| formula | space group | system | functional | remark | result | lab value |
|---|---|---|---|---|---|---|
| HfVO4 | Cmmm | +1.6% uniaxial strain along [100] | r²SCAN+rVV10 | - | highest spin moment of any atom 1.015 μ_B | - |
| rhombohedral Hg<sub>2</sub>SeTe | R3m, rhombohedral | at the lattice parameters of Cd<sub>2</sub>SeTe | B3LYP | doubtful: the k-mesh, or the interpolation on it, may be too coarse | theoretical minimum direct band gap 0.352 eV | - |
| monoclinic TiNbSe<sub>2</sub>Te<sub>2</sub> | Pm, monoclinic | - | optB88-vdW | - | mean density of states in a window of roughly ±0.2 eV centred on E<sub>F</sub> 0.588 states/eV per atom | - |
| hexagonal niobium molybdenum vanadium sulfide (NbMo<sub>2</sub>VS<sub>8</sub>) | P-6m2, hexagonal | - | r2SCAN | - | mean density of states in a window of roughly ±0.4 eV centred on E<sub>F</sub> 0.249 states/eV per atom; spin polarization near E<sub>F</sub> -8.52 %; highest spin moment of any atom 0.995 μ_B | - |
| monoclinic sodium lead vanadium fluoride (NaPbV<sub>2</sub>F<sub>9</sub>) | C2/c, monoclinic | - | PBE+U | - | highest spin moment of any atom 1.900 μ_B | - |
| monoclinic cobalt nickel silicide (CoNiSi<sub>4</sub>) | C2/m, monoclinic | ε<sub>biax</sub> = -2.4% in the (001) plane | SevenNet-l3i5 (machine-learned potential) | - | mean atomic volume 12.8 Å^3/atom | - |
| monoclinic tungsten vanadium oxide (WVO<sub>4</sub>) | P2<sub>1</sub>/c, monoclinic | - | LAK | - | mean density of states in a window of roughly ±0.4 eV centred on E<sub>F</sub> 0.210 states/eV per atom; spin polarization near E<sub>F</sub> 84.60 %; highest spin moment of any atom 1.998 μ_B | - |
| α-tin monoxide | - | ε<sub>biax</sub> = +2% in the (001) plane | LDA | - | mean atomic volume 16.9 Å^3/atom | unstrained SnO (P4/nmm): volume = 17.48 Å³/atom (diffraction) |